DFT results

Compound; Symmetry; Case; observed; Method; Remark; Result
CNVZr; P4/mmm, no. 123; -; -; r2SCAN meta-GGA; doubtful; "elastic modulus C13 120.1 GPa; elastic modulus C33 463.4 GPa; elastic modulus C44 149.8 GPa; ν_VRH 0.227; longitudinal wave velocity of the polycrystalline aggregate 8.885 km s⁻¹; transverse elastic wave velocity in the polycrystal 5.282 km s⁻¹"
Ni3Ag3GaBi; Pmm2; at 2.5 GPa; -; DFT (PBEsol); -; average DOS within approximately ±0.2 eV of the Fermi level 0.546 states/eV per atom
GeO8Si3; Cmmm, no. 65; -; -; PET-OMat-S (machine-learned potential); -; V/N 8 A^3/atom
Ge5Si3; Cm, no. 8; (001) biaxial strain, ε = -1.5%; -; PET-OMAD-S (machine-learned potential); -; V/N 21 A^3/atom
CdMgSSe; R3m, no. 160; uniaxially strained by +2.4% along [0001]; -; HSE06@PBE; -; calculated VBM–CBM gap 2.5 eV
BN3Sc2; P63mc, no. 186; -; -; PET-OMat-S (machine-learned potential); -; V/N 12 A^3/atom
HfN2V; P-6m2, no. 187; -; -; r2SCAN meta-GGA; -; "average DOS within approximately ±0.2 eV of the Fermi level 0.439 states/eV per atom; average v_F 3.299 10⁵ m/s"
LiNa5S6; Amm2, no. 38; (001) biaxial strain, ε = -2.25%; -; PET-OMat-S (machine-learned potential); -; V/N 21 A^3/atom
AuLiSe; P63/mmc, no. 194; -; -; r2SCAN meta-GGA; -; V/N 20 A^3/atom
CMoSiW; P3m1, no. 156; -; -; DFT (PBE); -; V/N 13 A^3/atom
PbSrHfZrO6; F-43m; -; -; WC; -; E_f -3.1 eV per atom
BInP2; P-4m2, no. 115; -; -; DFT (PBEsol); -; minimum optical phonon frequency ω_min at the Γ point (imaginary modes negative) 38.66 cm^-1
In3La; Pm-3m, no. 221; -; Debye temperature 170 K (AuCu3 type, calorimetric, specific heat); r2SCAN meta-GGA; -; "elastic modulus C33 92.82 GPa; elastic modulus C44 32.88 GPa; ν_VRH 0.262; longitudinal wave velocity of the polycrystalline aggregate 3.605 km s⁻¹; transverse elastic wave velocity in the polycrystal 2.049 km s⁻¹; Debye temperature Θ_D from the average sound velocity 225.8 K"
MnN; P63/mmc; -; -; SevenNet-0 (machine-learned potential); not the ground state; V/N 9 A^3/atom
Hg2STe; P-4m2, no. 115; -; -; LAK; without LO-TO splitting; top zone-centre optical mode 191 cm^-1
Cs2F7Ni2Rb; I4/mmm, no. 139; -; -; r2SCAN meta-GGA; -; calculated band gap on the k-point mesh, which may exceed the true gap (0 if below 0.1 eV) 3.13 eV
TlGaS2 (thallium gallium disulfide); -; 2D sheet, strained +2% along both in-plane axes; -; PET-MAD-S 1.6 (machine-learned potential); -; "strain energy 5.875 meV per atom; mean in-plane 2D stress (positive = tensile) 1.451 N/m"
MnTe2Zn; Cm, no. 8; -; -; DFT (PBEsol); -; E_f -0.2 eV per atom
HfZrSiGeO8; Cm; -; -; DFT (PBE); -; E_f -2.7 eV per atom
beta-gallium oxide; -; (001) biaxial strain, ε = +3%; unstrained Ga2O3 (C2/m): volume 10.44 Å³/atom (273 K, diffraction); GFN1-xTB (tight binding); -; V/N 12 A^3/atom
Cd5S2Se4Sn; P3m1, no. 156; constrained to the Cd5ZnS2Se4 lattice; -; DFT (PBEsol); -; "mean nearest-neighbour (NN) spacing 2.547 Å; mean bond length between the Sn site and its 4 nearest neighbours 2.803 Å"
CoGe2Si6W3; C2/m, no. 12; -; -; SevenNet-l3i5 (machine-learned potential); -; bulk modulus K 220 GPa
CdHg4S5; R3m, no. 160; (0001) biaxial strain, ε = -2.4%; -; DFT (PBEsol); -; (0001) out-of-plane strain 2.327 %
Cl3K2Na; P-3m1, no. 164; -; -; HSE06@PBE; -; calculated lowest direct bandgap 6.444 eV